Sr2Mn2O5 (Pbam): calculated and measured properties

### Néel temperature
| source | value | notes |
|---|---|---|
| r2SCAN+U fit to orders, Monte Carlo | 336 K | calculated |
| r2SCAN+U+rVV10 fit to orders, Monte Carlo | 361 K | calculated |
| r²SCAN | 375 K | calculated |
| lab | 375 K | by neutron diffraction, on a powder |

### Volume
| source | value | notes |
|---|---|---|
| r2SCANh | 12.44 Å³/atom | calculated |
| r2SCAN+U | 12.6 Å³/atom | calculated |
| PBE+U | 13.26 Å³/atom | calculated |
| HSE06 | 12.53 Å³/atom | calculated |
| PBE | 12.7 Å³/atom | calculated |
| r2SCAN+rVV10 | 12.3 Å³/atom | calculated |
| r2SCAN+U+rVV10 | 12.44 Å³/atom | calculated |
| r²SCAN | 12.46 Å³/atom | calculated |
| lab | 12.58 Å³/atom | diffraction |